When Zn2CaS3 [C2/m] is calculated with PBEsol, the calculated band gap is 1.57 eV.
We ran OFR2 on Ti3SiC [Pm-3m] and found that its calculated band gap is 0.00 eV.
We ran SOGGA on GaB4N2P3 [R3m] and found that its calculated band gap is 0.00 eV.
We ran HISS on NpAsS [P4/nmm] (+1% biaxial strain in the (001) plane) and found that its calculated band gap is 0.00 eV.
We ran HSE06 on In3SrBa2Ge3H3 [R3] and found that its calculated band gap is 0.93 eV.
When BiGa2Ir4Nb4Sb [I-4] (shear strain of +2.25% between the [110] and [001] directions) is calculated with vdW-DF2, the calculated band gap is 0.27 eV.
When SrZnO2 [R-3m] (-2% biaxial strain in the (10-10) plane) is calculated with r²SCAN+D3(BJ), the calculated band gap is 2.79 eV. Experiment gives SrZnO2 (Pnma) a band gap of 3.95 eV (nanostructure, optical absorption edge).
When La4Y3AlO12 [P-1] (+1.2% biaxial strain in the (100) plane) is calculated with GW (G0W0@HSE06) (remark: doubtful: the run may have ended in a false, metastable or unconverged electronic or spin state), the calculated band gap is 6.64 eV.
When GaNbZrC [P3m1] (P3m1-ordered, unlike-pair fraction 33%) is calculated with HSE06, the calculated band gap is 0.00 eV.
We ran HISS on Pd2BiTe [P-6m2] (+2.4% uniaxial strain along [1-100], other dimensions held) and found that its calculated band gap is 0.00 eV.
We ran WC on InAlP2 [P3m1] and found that its calculated band gap is 1.25 eV. When Al0.5In0.5P (alloy, F-43m) is measured, the smallest direct gap is 2.61 eV (film, 6e+17 carriers per cm³, p-type cladding layer in laser structure, photoreflectance).
We ran HSE06 on AgCu3 [Pmm2] and found that its calculated band gap is 0.00 eV.
When tetragonal CHN (at 0.5 gigapascals) is calculated with HSE06+D3, the calculated band gap is 8.22 eV.
When MnCaNa2P2O8 [P-3m1] is calculated with HSE06, the calculated band gap is 5.25 eV.
We ran MS1 on B2 PdMn [Pm-3m] (biaxially strained by -2% in the (111) plane) (remark: not the ground state) and found that its calculated band gap is 0.00 eV. When unstrained PdMn (P4/mmm) is measured, the band gap is 0 eV (metallic, no gap).
When In2Te [P63/mmc] is calculated with SCAN, the calculated band gap is 0.00 eV.
We ran r²SCAN+D3(BJ) on stannite CdCu2GeSe4 and found that its calculated band gap is 0.18 eV. Experiment gives it a band gap of 1.14 eV (powder, external quantum efficiency edge).
When TaMo3S7Te [Pm] is calculated with rev-vdW-DF2, the calculated band gap is 0.00 eV.
We ran AM05 on Ni5Pd2Fe [I4/mmm] (at 6 gigapascals) and found that its calculated band gap is 0.00 eV.
We ran r²SCANh on TmCsS2 [R-3m] (biaxially strained by +1% in the (0001) plane) and found that its calculated band gap is 0.00 eV.
We ran r²SCAN+D3(BJ) on C10H15N3S8 [P1] and found that its calculated band gap is 1.76 eV.
We ran LDA on HP3-SiS2 (at 1.5 gigapascals) and found that its calculated band gap is 2.83 eV.
We ran PBEsol on SnHf3Cd4O12 [P-1] and found that its calculated band gap is 2.14 eV.
When NiMnSc2O6 [P21/c] is calculated with HSE06, the calculated band gap is 3.04 eV.
When C8H8N2Se2 [C2/c] (at 3 gigapascals) is calculated with r²SCAN+D3(BJ), the calculated band gap is 0.91 eV.
We ran LC-ωPBE on AuC2N3 [Cmcm] and found that its calculated band gap is 8.29 eV.
When Mo8W2Nb [C2/m] (biaxially strained by -0.8% in the (010) plane) is calculated with HSE03, the calculated band gap is 0.00 eV.
We ran HSE06+D3(BJ) on HNiS2 [Pmn21] and found that its calculated band gap is 0.00 eV.
We ran PBEsol on Pt4Mg2B [Cmmm] (biaxially strained by -2% in the (001) plane) and found that its calculated band gap is 0.00 eV.
We ran PBE0+SOC on In2MgSeSTe2 [P1] (P1-ordered, unlike-pair fraction 50%) and found that its calculated band gap is 1.67 eV.
We ran r²SCAN+rVV10 on hexagonal NiSrO3 (at 3 gigapascals) and found that its calculated band gap is 1.64 eV.
When C5H13Cl3N2Cd [P21] is calculated with DD-r²SCANH, the calculated band gap is 7.88 eV.